Calculations on CdCl₂ (R3̄m) with PBEsol yield a highest Γ-point phonon frequency including LO-TO splitting of 231 1/cm.
With vdW-DF2, we obtain for rutile MnF₂ (P4₂/mnm) (remark: in its own antiferromagnetic order) a net magnetization of 0.0 μB/atom.
Calculations on Be₃Mn₄Si₃O₁₂S (P4̄3n) with revPBE yield a volume per atom of 13 Å^3/atom. In experiments on Be3Mn4Si3O12S (P-43n), the volume is 12.14 Å³/atom (diffraction).
Calculations on orthorhombic YFeO₃ with PBE yield an E_f of -2.4 eV atom⁻¹.
Calculations on tetragonal CsPb2Br5 (I4/mcm) (on the r2SCAN+rVV10 structure) with r2SCANh yield a calculated bandgap of 4.0 eV. Experiment gives it an optical gap of 3.26 eV (tetragonal, powder, UV-visible absorption spectroscopy).
With optB86b-vdW, we obtain for eta-AuSn₄ (Ccce) a cell length a of 6.599 Å, a b of 11.813 Å and a c of 6.574 Å. Experiment gives AuSn4 (Ccce) a = 6.547, b = 11.757, c = 6.496 Å (X-ray diffraction, on the paper's own axes).
With optB88-vdW, we obtain for Cs₂ZnGe₃Se₈ (P2₁2₁2₁) a cell length a of 7.632 Å, a b of 12.498 Å and a c of 17.916 Å. In experiments on Cs2ZnGe3Se8 (P212121), a = 7.576, b = 12.619, c = 17.654 Å (293 K, diffraction, on the paper's own axes).
Calculations on layered LiVO2 (R-3m) with PBE+U yield a volume per atom of 9 Å^3/atom.
With vdW-DF-cx, we obtain for Tl₃PS₄ (Pnma) a volume per atom of 26 Å^3/atom. As measured, Tl3PS4 (Pnma) has a volume of 26.53 Å³/atom (diffraction).
With B3LYP, we obtain for Pb₂MnO₄ (P4̄2₁c) a calculated bandgap of 2.9 eV.
With PBE0, we obtain for cubanite (CuFe2S3) (Pnma) a calculated bandgap of 2.6 eV.
Calculations on fcc Ir (Fm-3m) with vdW-DF3-opt2 yield a cell length a of 3.853 Å. When it is measured, a = 3.84 Å.